{"compound": "Al2FeLa3O9", "space_group": "P4/mmm, no. 123", "system": "under biaxial strain of +1.6% in the (001) plane", "method": "GGA-PBEsol", "volume [Å³ per atom]": 11}
{"compound": "Te2Ti", "space_group": "R3m, no. 160", "method": "RPBE", "remark": "doubtful: it includes the strain energy of another functional's geometry", "formation energy [eV per atom]": -0.6, "experiment": "Te2Ti (P-3m1): formation enthalpy -50.9 kcal/mol, or -0.736 eV/atom"}
{"compound": "Co3Ni2Pd", "space_group": "P-3m1, no. 164", "method": "SevenNet-l3i5 (machine-learned potential)", "elastic constant C44 [GPa]": 69.72, "Poisson's ratio (Hill average)": 0.360, "longitudinal speed of sound in a polycrystal [km/s]": 6.158, "transverse speed of sound in a polycrystal [km/s]": 2.880, "elastic Debye temperature [K]": 425.1}
{"compound": "ordered CdS0.5Se0.5", "space_group": "P3m1, no. 156", "method": "PET-MAD-S 1.6 (machine-learned potential)", "formation energy [eV per atom]": -0.8}
{"compound": "NbSe2", "system": "2D sheet, in-plane ε_xx = ε_yy = +3.6%", "method": "GGA-PBEsol", "mean distance to the nearest neighbour [Å]": 2.617, "height between the outermost atoms [Å]": 3.264, "shortest distance from Nb to its first shell of neighbours [Å]": 2.617, "longest distance from Nb to its first shell of neighbours [Å]": 2.617}
{"compound": "rock salt NTi", "space_group": "Fm-3m, no. 225", "method": "revTPSS", "formation energy [eV per atom]": -1.8, "experiment": "formation enthalpy -336.4 kJ/mol (298 K)"}
{"compound": "ordered GeS0.25Se0.75", "space_group": "Pm, no. 6", "system": "at 3 GPa", "method": "DFT-LDA", "remark": "doubtful", "hole mass (harmonic mean over directions) [m_e]": 0.407}
{"compound": "TiO2", "space_group": "P21/c", "system": "on the lattice of HfO2", "method": "GGA-PBE", "mean distance to the nearest neighbour [Å]": 1.859, "mean distance from the Ti site to its 7 nearest neighbours [Å]": 2.189}
{"compound": "LuO3Sc", "space_group": "R3c, no. 161", "method": "GGA-PBE", "energy relative to the R32 order [meV/atom]": -15.54}
{"compound": "CdI4Pb", "space_group": "P3m1, no. 156", "system": "under biaxial strain of +2.4% in the (0001) plane", "method": "PET-OMAD-S+D3(BJ) (machine-learned potential)", "lowest optical phonon at the zone centre (negative if imaginary) [cm⁻¹]": 20.87}
{"compound": "ordered Mo0.5W0.5N", "space_group": "P-6m2, no. 187", "system": "under biaxial strain of +1.6% in the (10-10) plane", "method": "GGA-PBEsol", "lattice constant c [Å]": 11.60, "density [g/cm³]": 12.47, "mean distance to the nearest neighbour [Å]": 2.160, "shortest distance from W to its first shell of neighbours [Å]": 2.143, "longest distance from W to its first shell of neighbours [Å]": 2.208, "strain normal to the (10-10) plane [%]": -1.026}
{"compound": "C2SiZr", "space_group": "P3m1, no. 156", "method": "DFT-LDA", "hole mass (harmonic mean over directions) [m_e]": 1.110}
{"compound": "ordered Si1.5Ge0.5C", "space_group": "Imm2, no. 44", "system": "under biaxial strain of -3% in the (001) plane, other dimensions fixed", "method": "GGA-PBE", "remark": "doubtful", "energy relative to the unstrained cell [meV/atom]": 25.78}
{"compound": "alpha-AlCaF5", "space_group": "C2/c, no. 15", "method": "PBE+D3(BJ)", "volume [Å³ per atom]": 14, "experiment": "volume 13.09 Å³/atom (diffraction)"}
{"compound": "Mo3S8V", "space_group": "Pmm2, no. 25", "system": "under biaxial strain of +1% in the (010) plane", "method": "PBE+D3(BJ)", "longest distance from V to its first shell of neighbours [Å]": 2.360, "strain normal to the (010) plane [%]": -0.324}
{"compound": "Ti2MoCo", "space_group": "P4/mmm", "method": "WC", "density of states within about 0.2 eV of the Fermi level [states/eV per atom]": 0.978, "mean Fermi velocity [10⁵ m/s]": 2.784, "spin polarisation near the Fermi level [%]": -4.60, "largest spin moment on one atom [μB]": 0.298}
{"compound": "ordered SrHf0.5Zr0.5O3", "space_group": "I4/m, no. 87", "method": "GGA-PBEsol", "remark": "doubtful", "hole mass (harmonic mean over directions) [m_e]": 2.432}
{"compound": "Au2LiSb2", "space_group": "I4/mmm, no. 139", "method": "GGA-PBE", "density of states within about 0.2 eV of the Fermi level [states/eV per atom]": 0.280}
{"compound": "IrMg3", "space_group": "P63/mmc, no. 194", "system": "under biaxial strain of +4.5% in the (0001) plane", "method": "GGA-PBEsol", "lattice constant a [Å]": 4.745, "lattice constant c [Å]": 8.066, "density [g/cm³]": 5.599, "mean distance to the nearest neighbour [Å]": 2.662, "shortest distance from Mg to its first shell of neighbours [Å]": 2.636, "longest distance from Mg to its first shell of neighbours [Å]": 3.075, "experiment": "unstrained IrMg3 (P63/mmc): a = 4.549, c = 8.229 Å (diffraction)"}
{"compound": "MgCd2Zn2S5", "space_group": "R3m", "system": "at 6 GPa", "method": "mBJ", "hole mass (harmonic mean over directions) [m_e]": 0.722}
{"compound": "Hf5ZrN6", "space_group": "P2/m", "system": "+0.5% uniaxial strain along [010]", "method": "r2SCAN meta-GGA", "volume [Å³ per atom]": 12}
{"compound": "C2GeMn6Zn", "space_group": "P4/mmm, no. 123", "system": "+1.5% [001] uniaxial strain", "method": "GGA-PBE", "density of states within about 0.2 eV of the Fermi level [states/eV per atom]": 0.735, "spin polarisation near the Fermi level [%]": -39.36, "largest spin moment on one atom [μB]": 1.667}
{"compound": "AlCu3In2O6", "space_group": "C2/m, no. 12", "method": "GGA-PBE", "formation energy [eV per atom]": -1.4}
{"compound": "AlAs3GaIn", "space_group": "Cm, no. 8", "method": "GFN1-xTB (tight binding)", "elastic Debye temperature [K]": 227.5}
{"compound": "AgAs2CaCo", "space_group": "I-4m2, no. 119", "system": "under biaxial strain of -0.75% in the (110) plane", "method": "GGA-PBEsol", "remark": "not the ground state", "strain normal to the (110) plane [%]": 1.031}
{"compound": "AsMnPt", "space_group": "F-43m, no. 216", "method": "GGA-PBEsol", "formation energy [eV per atom]": -0.2}
{"compound": "brannerite CdO6V2", "system": "under biaxial strain of +1% in the (010) plane", "method": "GGA-PBEsol", "electron effective mass [electron masses]": 1.67}
{"compound": "MnNi6Pd", "space_group": "P4/mmm, no. 123", "method": "GGA-PBEsol", "density [g/cm³]": 9.556, "mean distance to the nearest neighbour [Å]": 2.479, "lattice constant a [Å]": 3.546, "lattice constant c [Å]": 7.098, "mean distance from the Pd site to its 12 nearest neighbours [Å]": 2.534}
{"compound": "ordered AlP0.75As0.25", "space_group": "I-42m, no. 121", "system": "under biaxial strain of +1% in the (001) plane", "method": "rSCAN", "remark": "doubtful", "electron effective mass [electron masses]": 0.31}
{"compound": "ordered Mg1.5Zn0.5SiO4", "space_group": "R-3m, no. 166", "system": "under biaxial strain of +1.6% in the (0001) plane", "method": "GGA-PBE", "calculated smallest direct gap [eV]": 3.214}
{"compound": "ordered Ba0.5Sr0.5TiO3", "space_group": "Fm-3m, no. 225", "system": "-1.5% [111] uniaxial strain", "method": "GGA-PBEsol", "hole mass (harmonic mean over directions) [m_e]": 1.130, "energy relative to the unstrained cell [meV/atom]": 2.736, "uniaxial stress, positive in tension [GPa]": -4.558}
{"compound": "ordered In0.5Ga0.5", "space_group": "R-3m, no. 166", "method": "revPBE", "volume [Å³ per atom]": 24}